First-principles data

2H-Ag by EAM (force field) → volume 17 Å³/atom; vs experiment: volume = 17.81 Å³/atom (diffraction)
TaNb₂P₃ [Cm] by PET-OMat-S (machine-learned potential) → bulk modulus 191 GPa